Calculated properties

According to r2SCAN meta-GGA, Hf₄GaC₃ in P6₃/mmc, No. 194 has a crystallographic density Dx of 11.84 g/cm3, a formation energy with respect to competing phases of -2 meV atom⁻¹, a cohesive energy of the solid of 7.38 eV per atom and a D(EF) of 0.15 per eV per atom.
At the HSE06 hybrid DFT level, Ba3(AsO4)2 in R-3m shows a theoretical band gap of 6.3 eV.
At the Boltzmann transport with scattering in proportion to the density of states (r2SCAN's bands fitted to HSE06's, with spin-orbit coupling) level, AuScS2 in R-3m (temperature: 900, bands: hse06, doping: 19) shows a Seebeck coefficient at 900 K and an electron concentration of 10¹⁹ cm⁻³ (scattering rate proportional to the DOS) of -479 uV/K and a Seebeck coefficient at 900 K and a hole concentration of 10¹⁹ cm⁻³ (scattering rate proportional to the DOS) of 285 uV/K.
At the the bands' velocities (r2SCAN, with PBEsol's spin-orbit correction) level, MgHf₃O in Cmcm, No. 63 shows a bare plasma frequency from the r2SCAN functional, after any correction for spin-orbit effects of 3.10 eV.
At the r2SCANh level, MgZnSi₂P₄ in I4̄, No. 82 (remark: without LO-TO splitting) shows a highest phonon wavenumber at q = 0 (without LO–TO splitting) of 489 1/cm.
At the r2SCAN meta-GGA level, the (102) surface of Fe2Al9 in P21/c shows an E_vac − EF of 4.3 eV.
According to r2SCAN meta-GGA, La₃ScS₆ in R3̄, No. 148 has an optical dielectric constant calculated with r2SCAN of 5.72.
At the r2SCAN meta-GGA level, tetradymite-type Hf₂PTe₂ in R3̄m, No. 166 shows a crystallographic density Dx of 8.32 g/cm3, a formation energy with respect to competing phases of -1 meV atom⁻¹, a cohesive energy of the solid of 5.30 eV per atom and a D(EF) of 0.29 per eV per atom.
At the r2SCAN meta-GGA level, a (310) slab of Ho₅BeS₄ in I4/m, No. 87 shows an E_vac − EF of 2.9 eV.
At the PBEsol, with HSE06's band energies level, MgHfN2 in I41/amd shows a product of the electron mobility and the 3/2 power of the relative DOS effective mass of 110 cm² V⁻¹ s⁻¹ and a μe ∥ c in a uniaxial crystal of 150 cm² V⁻¹ s⁻¹.
At the Boltzmann equation in r2SCAN level, bixbyite lutetium sesquioxide shows an off-diagonal fraction κOD/κL at 300 K (BTE, r2SCAN) of 7.67 %, a ratio of maximum to minimum directional lattice thermal conductivity at 300 K from the Boltzmann transport equation with the r2SCAN functional of 1.00, a worst-direction phonon thermal conductivity kph at 300 K (Boltzmann transport, r2SCAN) of 13.79 W/(m·K), an average phonon linewidth-to-frequency ratio at 300 K from the Boltzmann transport equation with r2SCAN of 1.25 % and an isotropic average of the lattice thermal conductivity at 300 K at the r2SCAN level of 13.8 W/(m·K). Experimentally, it has a thermal conductivity of 12.5 W/(m K) (cubic).
At the r2SCAN, at 300 K with vibrations level, ε-tantalum(III) nitride in P6̄2m, No. 189 shows a V(300 K) from r2SCAN with phonon contributions of 11.44 Å³ per atom. As measured, it has a volume of 11.34 Å³/atom (diffraction).